compound & space group & theory & atomic volume [Å³/atom] & experiment \\
\hline
HfSe2Cl12 & Fdd2, no. 43 & r²SCAN+rVV10 & 26.2 & volume = 27.13 Å³/atom (diffraction) \\
C14H10CdN6Zn & Cccm, no. 66 & r²SCAN+rVV10 & 13.7 & - \\
AlRuNiY2 & Imm2, no. 44 & DFT-r2SCAN & 19.4 & - \\
MgHf2In5 & Pbam & DFT-r2SCAN & 21.6 & - \\
Au2Ca6N3Cl & P-3m1, no. 164 & DFT-r2SCAN & 19.8 & - \\
TlCs2Ge2I7 & C2/m, no. 12 & r²SCAN+rVV10 & 42.9 & - \\
TlMnScBr6 & P-31c & r²SCAN+U+rVV10 & 32.3 & - \\
Au5Sn & P-1 & DFT-r2SCAN & 18.4 & Au5Sn (R32): volume = 17.88 Å³/atom (diffraction) \\
AlCdIO6 & P-31c, no. 163 & DFT-r2SCAN & 11.7 & - \\
TiFe5Co6 & Cmmm & DFT-r2SCAN & 11.7 & - \\
NpCoSr2O6 & P2_1/c, no. 14 & r²SCAN+U & 13.6 & - \\
VZn2Al & P4/mmm & DFT-r2SCAN & 13.9 & - \\
TiLuO3Cl & C2/m, no. 12 & DFT-r2SCAN & 14.4 & - \\
Rb2GeP2 & Ibam, no. 72 & r²SCAN+rVV10 & 30.4 & - \\
C14H15BrO4S & P-1, no. 2 & r²SCAN+rVV10 & 10.0 & - \\
Co5Mo & P-62m, no. 189 & DFT-r2SCAN & 11.3 & - \\
Cu3CoTi8 & P4/mmm, no. 123 & DFT-r2SCAN & 15.0 & - \\
AgSc3 & Immm, no. 71 & DFT-r2SCAN & 22.2 & - \\
Gd2NCl3 & Pbcn, no. 60 & DFT-r2SCAN & 22.5 & - \\
LiAcOsH6 & P-6m2 & DFT-r2SCAN & 10.4 & - \\
AuLa3 & Pnma, no. 62 & DFT-r2SCAN & 33.8 & - \\
AlPt2TiSr & I-4m2, no. 119 & DFT-r2SCAN & 20.2 & - \\
BSeCl & C2/m, no. 12 & r²SCAN+rVV10 & 23.9 & - \\
AgYSi & Pnma, no. 62 & DFT-r2SCAN & 20.1 & - \\
Bi2AuPr & P4/nmm, no. 129 & r²SCAN+rVV10 & 27.1 & - \\
PtCuBiSe3 & P2_12_12_1, no. 19 & DFT-r2SCAN & 22.8 & - \\
In14Sn5S26 & Cm & DFT-r2SCAN & 22.9 & - \\
Sn2Ir2Ba2N & C2/m, no. 12 & DFT-r2SCAN & 25.8 & - \\
Pt6PdRh2 & C2/m, no. 12 & DFT-r2SCAN & 15.1 & - \\
NpNa2CsI8 & P2/m, no. 10 & r²SCAN+U & 46.7 & - \\
UHg2TlI6 & R-3, no. 148 & r²SCAN+U & 45.0 & - \\
FeEuNaH6 & F-43m, no. 216 & DFT-r2SCAN & 9.9 & - \\